DFT results

Compound & Space group & System & Theory & Result \\
\hline
orthorhombic BaIr$_{2}$Be$_{2}$ & No. 70 & - & r2SCAN, with independent particles & imaginary refractive index k of the film at 193 nm 1.36; optical constant n of the film at a wavelength of 193 nm 1.50; thickness needed to block 193 nm light to OD 3 80 nm \\
HoScPd & Pnma & (101) surface & r²SCAN & E$_{surf}$ 1.3 J/m² \\
monoclinic MnCoSi$_{4}$ & No. 12 & - & r²SCAN & formation energy from the elements -0.3 eV/atom \\
Mg5In2Ga & I4/mcm & pH: 7 & a Pourbaix diagram (r2SCAN, with tabulated energies of ions and oxides) & Pourbaix decomposition energy at pH 7 and 0 V 2.90 eV/atom; fraction of atoms, not counting oxygen and hydrogen, that pass into solution or the gas phase at pH 7 and a potential of 0 V 62 %; V(O-containing solid products)/V(parent) at pH 7, E = 0 V 0.9 \\